Compound, Space group, System, Theory, Remark, Result, observed
Zn3Te2S, "Cmc21, orthorhombic", -, PBEsol+D3(BJ), doubtful: it includes the strain energy of another functional's geometry, ΔHf -0.47 eV per atom, -
Sc2AsPO8, "I-4m2, tetragonal", "uniaxial strain ∥ [100]: +3%, transverse dimensions constant", optB88-vdW, -, theoretical band gap Eg 3.67 eV, -
TiTaRu2, "Fm-3m, cubic", 6 GPa, LDA+SOC, -, average band velocity magnitude at EF 3.341 10⁵ m/s, -
ordered Hf0.5Ti0.5Si0.75Ge0.25, "Pm, monoclinic", sheared by +1.8% between the [001] and [010] axes, PBE, -, mean nearest-neighbour distance 2.556 angstrom; min. Ge–1NN distance 2.551 angstrom; longest Ge bond length in the first coordination shell 2.898 angstrom, -
ordered Ga0.5Al0.5As0.5Sb0.5, "P3m1, trigonal", "biaxial ε∥ = -0.5%, (0001) plane", PBE, -, strain energy 0.556 meV atom⁻¹; mean biaxial stress (tension positive) -0.604 GPa, -
MoSSe, "P-3m1, trigonal", -, PBE+D3(BJ), -, incompressibility 56 GPa, -
HfW2MoN4, "P-3m1, trigonal", -, MACE-MPA-0 (machine-learned potential), without LO-TO splitting, maximum zone-center phonon frequency (no LO-TO splitting) 577 cm-1, -
HfC, "P63/mmc, hexagonal", -, rSCAN, -, density of electronic states g(E) within roughly 0.2 eV on either side of the Fermi level 0.203 states/eV per atom, -
V6PtSi, Pm-3, -, PET-OMat-S (machine-learned potential), -, lowest optical phonon frequency at Γ (imaginary shown as negative) 133.2 cm-1, -
TiRu2Ag, "P4/mmm, tetragonal", -, PBEsol, -, ΔHf 0.04 eV per atom, -
anatase HfO2, I41/amd, -, GW (G0W0 from PBE), -, theoretical band gap Eg 6.35 eV, HfO2 (phase not stated): band gap 5.5 eV
ordered Hf1.5Ti0.5NbN3, "P-3m1, trigonal", "biaxial ε∥ = -0.75%, (0001) plane", PBEsol, -, volume 10.7 Å³/atom, -
δ-Sb2Te, -, "biaxial ε∥ = -1%, (0001) plane", PBE+D3(BJ), -, length of lattice vector a 4.264 angstrom; lattice parameter c 17.41 angstrom; mass density 6.748 g/cc; mean nearest-neighbour distance 2.982 angstrom; min. Te–1NN distance 3.006 angstrom; longest Te bond length in the first coordination shell 3.398 angstrom, "unstrained Sb2Te (P-3m1): a = 4.272, c = 17.633 Å"
Y2O3, "P21/m, monoclinic", -, r2SCAN, -, volume 13.7 Å³/atom, Y2O3 (Ia-3): volume 14.91 Å³/atom (diffraction)
La2ScAlO6, "P4/mmm, tetragonal", -, PBEsol, doubtful, directionally averaged hole effective mass (harmonic mean) 0.989 m_e, -
ordered Sc0.5In0.25Al0.25N, "R3m, rhombohedral", R3m atomic arrangement with 30% mixed pairs, PBEsol, -, volume 10.8 Å³/atom, -